DFT results

[r²SCANh] La3CuPbSe7 (P63): theoretical direct band gap = 1.184 eV
[WC] AlSnO3 (No. 162): theoretical direct band gap = 1.996 eV
[DD-RSH-CAM] ordered Li4Sn0.5Ge0.5O4 (No. 38), +4.5% shear deformation between [010] and [001]: theoretical direct band gap = 7.119 eV, median photon energy hν for optical transitions = 13.99 eV
[evGW0@r²SCAN] scandium orthoniobate (No. 65), -1.6% [100] uniaxial strain: theoretical direct band gap = 3.990 eV; vs measured: unstrained ScNbO4 (monoclinic wolframite-type, P2/c): band gap 4.8 eV (powder, UV-vis diffuse reflectance)